First-principles data

crystal & space group & system & lab value & functional & remark & result \\
\hline
BiSbTe3 & - & ultrathin sheet, biaxial strain ε_∥ = +1.5% & - & DFT (LDA) & - & average nearest-neighbor distance 3.037 Å; geometric thickness (center to center of the outermost atoms) 7.285 Å; shortest Bi nearest-neighbour distance 3.032 Å; longest Bi–X distance (X = first-shell neighbor) 3.212 Å \\
tetragonal Fe6NiPt & P4/mmm, #123 & ε_biax = +1% in the (001) plane & - & EAM (force field) & doubtful: it relaxed to a cell whose proportions differ from the given one's by over 8% & ΔE vs. the undeformed cell 1.405 meV/atom; mean in-plane stress (negative in compression) 1.967 GPa \\
rhombohedral ordered Sn1.5Ge1.5As4 & R-3m, #166 & at p = 0.5 GPa & - & DFT-r2SCAN & - & volume strain ε_V -0.813 % \\
monoclinic NbSi6W2 & C2/m, #12 & - & - & DFT-PBEsol & - & volume per atom 14 Å³/atom \\
orthorhombic ordered In0.5Ga0.5N & Pmn21, #31 & ε_biax = -2% in the (001) plane & - & GFN1-xTB (tight binding) & - & volume per atom 15 Å³/atom \\
rock-salt ZrN & Fm-3m & - & shear modulus 160 GPa, Young's modulus 510 GPa (fcc), C11 471 GPa (rock salt), C12 88 GPa (295 K, neutron scattering) & DFT-PBEsol & - & electronic density of states near the Fermi level (within about 0.2 eV) 0.326 states/eV per atom; mean Fermi velocity ⟨v_F⟩ 10.33 10⁵ m/s; isotropic shear modulus μ (Hill approximation) 160.3 GPa; isotropic Young's modulus in the Voigt–Reuss–Hill (VRH) scheme 401.5 GPa; elastic stiffness coefficient c11 589.9 GPa; elastic stiffness coefficient c12 110.6 GPa \\
Ti4CN3 & C2/m & +0.8% uniaxial strain along [100] & - & DFT-PBEsol & - & electronic density of states near the Fermi level (within about 0.2 eV) 0.358 states/eV per atom; ΔE vs. the undeformed cell 0.842 meV/atom; axial stress under uniaxial loading (tensile positive) 3.717 GPa \\
monoclinic AlIn2N4Sc & Pm, #6 & in the In2GaAlN4 lattice & - & DFT-HSE06 & - & calculated VBM–CBM gap 2.2 eV \\
Ag5Cu2In5 & P3m1 & - & - & rev-vdW-DF2 & - & length of lattice vector a 3.073 Å; lattice constant c 28.60 Å; density ρ 8.807 g/cm^3; average nearest-neighbor distance 2.859 Å \\
orthorhombic MoO9W2 & Cmmm, #65 & +1.2% [010] uniaxial strain & - & DFT-PBEsol & - & volume per atom 15 Å³/atom \\
tetragonal NbO4Ti & P-4m2, #115 & at p = 5 GPa & - & PET-OMat-S (machine-learned potential) & - & volume per atom 10 Å³/atom \\
Be12Hf & I4/mmm & - & - & PET-OMat-S (machine-learned potential) & - & lowest zone-center optical phonon frequency (negative if imaginary) 230.4 cm-1 \\